Simulation summary

cubic magnesium orthogermanate (space group #227) | DFT (PBEsol) | volume per atom: 10.1 A^3/atom [lab value: volume = 10.01 Å³/atom (diffraction)]
orthorhombic Lu4PdPtN4 (space group #65) | DFT (r2SCAN) | volume per atom: 14.1 A^3/atom
Ce2O2Cl5 (space group Cmmm) | DFT (PBEsol) | volume per atom: 26.1 A^3/atom
hexagonal Zr6NiIn2 (space group #189) | GAM | volume per atom: 22.0 A^3/atom
tetragonal ordered Mg0.2Hg0.8Se0.4Te0.6 (space group #119) | DFT (PBEsol) | volume per atom: 32.1 A^3/atom
trigonal ordered MoS0.5Se1.5 (space group #156), (0001) biaxial strain, ε = +1.5% | GFN1-xTB (tight binding) (remark: doubtful: it relaxed to a cell whose proportions differ from the given one's by over 8%) | volume per atom: 20.1 A^3/atom
tetragonal LaCo2As2 (space group #139) | hybrid DFT (HSE06) (remark: doubtful) | volume per atom: 17.0 A^3/atom [lab value: volume = 17.21 Å³/atom (298 K, diffraction)]
hexagonal Au3Cu (space group #194) | MACE-MPA-0 (machine-learned potential) | volume per atom: 16.8 A^3/atom [lab value: Au3Cu (Pm-3m): volume = 15.58 Å³/atom (diffraction)]